Calculated properties

Experimentally, ScPt3 (Pm-3m) has a = 3.954 Å (Cu3Au type).
Task: estimate the GGA-PBEsol result for L12 ScPt$_3$.
Answer: length of lattice vector a 3.952 Å

Measurements on BaZrO3 (Pm-3m) find a formation enthalpy of -1779 kJ/mol (cubic perovskite, powder, 298.15 K, bomb calorimetry).
Task: estimate the SCAN result for cubic BaZrO$_3$.
Answer: enthalpy of formation -3.63 eV atom⁻¹

Task: estimate the HSE result for Ca2Fe2O5 in Pnma.
Answer: bulk modulus B 137 GPa

Q: What does GGA-PBEsol give for Au3 Hf1 in No. 59?
A: The enthalpy of formation is -0.53 eV atom⁻¹.

Q: What does r²SCAN give for Cr3 Ir1 in No. 223 (remark: in its own antiferromagnetic order)?
A: The magnetic moment per atom is 0.00 μ_B/atom.

Task: estimate the r2SCAN0 result for Fe3 Y1 in No. 166.
Answer: mean atomic volume 17.1 Å³/atom

In experiments on HfRh3 (Pm-3m), the volume is 14.96 Å³/atom (diffraction).
Q: What does HSE give for L12 HfRh$_3$?
A: The mean atomic volume is 14.9 Å³/atom.

Task: estimate the BLYP result for CdSb in Pbca.
Answer: bulk modulus B 28 GPa